Q: What does DFT (r2SCAN) give for HgCd7Te8 (F-43m)?
A: The band gap's slope at 300 K (by thermal expansion) is -0.04 meV/K, the band gap's zero point shift (by thermal expansion) is -8 meV and the band gap's shift at 300 K (by thermal expansion) is -14 meV.

Task: estimate the DFT (r2SCAN) result for Hf3ZrO8 (I-42m).
Answer: band gap's slope at 300 K -0.58 meV/K, band gap's zero point shift -455 meV, band gap's shift at 300 K -546 meV, band gap's change from 0 to 300 K -91 meV and mean electronic permittivity 4.80

Q: What does DFT (r2SCAN) give for Mg6GeO8 (Fm-3m)?
A: The band gap's slope at 300 K (by vibrations at a fixed lattice) is -0.63 meV/K, the band gap's zero point shift (by vibrations at a fixed lattice) is -635 meV and the band gap's shift at 300 K (by vibrations at a fixed lattice) is -711 meV.

Task: estimate the DFT (r2SCAN) result for rhombohedral BiAlO3.
Answer: band gap's slope at 300 K (by thermal expansion) 0.03 meV/K, band gap's zero point shift (by thermal expansion) 12 meV and band gap's shift at 300 K (by thermal expansion) 17 meV

Q: What does DFT (r2SCAN) give for AgCd2GaS4 (Pmn2_1)?
A: The band gap's slope at 300 K (by thermal expansion) is -0.08 meV/K, the band gap's zero point shift (by thermal expansion) is -15 meV and the band gap's shift at 300 K (by thermal expansion) is -29 meV.

Task: estimate the DFT (r2SCAN) result for In2S3 (R-3c).
Answer: band gap's slope at 300 K -0.58 meV/K, band gap's zero point shift -136 meV, band gap's shift at 300 K -249 meV, band gap's change from 0 to 300 K -113 meV and mean electronic permittivity 7.90
When In2S3 (β, I41/amd) is measured, the electronic permittivity is 6.5 (300 K, n-type).

Q: What does DFT (r2SCAN) give for Mg6TiO8 (Fm-3m)?
A: The band gap's slope at 300 K (by vibrations at a fixed lattice) is -0.53 meV/K, the band gap's zero point shift (by vibrations at a fixed lattice) is -840 meV and the band gap's shift at 300 K (by vibrations at a fixed lattice) is -896 meV.

Q: What does DFT (r2SCAN) give for Ruddlesden-Popper Sr2TiO4 (I4/mmm)?
A: The band gap's slope at 300 K is -0.27 meV/K, the band gap's zero point shift is -450 meV, the band gap's shift at 300 K is -477 meV, the band gap's change from 0 to 300 K is -27 meV and the mean electronic permittivity is 4.50.
In the lab, it shows an electronic permittivity of 4.5 (powder, infrared reflectivity fit).

Task: estimate the DFT (r2SCAN) result for SrGa2Se4 (Cccm).
Answer: band gap's slope at 300 K -0.46 meV/K, band gap's zero point shift -93 meV, band gap's shift at 300 K -190 meV, band gap's change from 0 to 300 K -97 meV and mean electronic permittivity 5.80

Task: estimate the DFT (r2SCAN) result for Sr2ZrO4 (Pbam).
Answer: band gap's slope at 300 K (by vibrations at a fixed lattice) -0.68 meV/K, band gap's zero point shift (by vibrations at a fixed lattice) -491 meV and band gap's shift at 300 K (by vibrations at a fixed lattice) -589 meV

Task: estimate the DFT (r2SCAN) result for CdAs2 (I4_122).
Answer: band gap's slope at 300 K (by vibrations at a fixed lattice) -0.35 meV/K, band gap's zero point shift (by vibrations at a fixed lattice) -28 meV and band gap's shift at 300 K (by vibrations at a fixed lattice) -118 meV

Task: estimate the DFT (r2SCAN) result for NaErS2 (R-3m) (remark: 4f levels left out).
Answer: band gap's slope at 300 K (by vibrations at a fixed lattice) -0.47 meV/K, band gap's zero point shift (by vibrations at a fixed lattice) -168 meV and band gap's shift at 300 K (by vibrations at a fixed lattice) -248 meV

Q: What does DFT (r2SCAN) give for calcite-type GaBO3 (R-3c)?
A: The band gap's slope at 300 K (by thermal expansion) is -0.28 meV/K, the band gap's zero point shift (by thermal expansion) is -131 meV and the band gap's shift at 300 K (by thermal expansion) is -175 meV.

Task: estimate the DFT (r2SCAN) result for Ca3(BO3)2 (R-3c).
Answer: band gap's slope at 300 K -1.26 meV/K, band gap's zero point shift -701 meV, band gap's shift at 300 K -912 meV, band gap's change from 0 to 300 K -211 meV and mean electronic permittivity 3.00

Task: estimate the DFT (r2SCAN) result for HgP2 (Pna21).
Answer: band gap's slope at 300 K (by vibrations at a fixed lattice) -0.43 meV/K, band gap's zero point shift (by vibrations at a fixed lattice) -71 meV and band gap's shift at 300 K (by vibrations at a fixed lattice) -163 meV

Task: estimate the DFT (r2SCAN) result for Ag2SiS3 (P2_1/c).
Answer: band gap's slope at 300 K -0.58 meV/K, band gap's zero point shift -125 meV, band gap's shift at 300 K -252 meV, band gap's change from 0 to 300 K -127 meV and mean electronic permittivity 5.80

Task: estimate the DFT (r2SCAN) result for Ga4GeSb2Se (I-42m).
Answer: band gap's slope at 300 K (by vibrations at a fixed lattice) -0.19 meV/K, band gap's zero point shift (by vibrations at a fixed lattice) -25 meV and band gap's shift at 300 K (by vibrations at a fixed lattice) -67 meV

Task: estimate the DFT (r2SCAN) result for Zn2SeS (P-4m2).
Answer: band gap's slope at 300 K -0.49 meV/K, band gap's zero point shift -100 meV, band gap's shift at 300 K -198 meV, band gap's change from 0 to 300 K -98 meV and mean electronic permittivity 5.90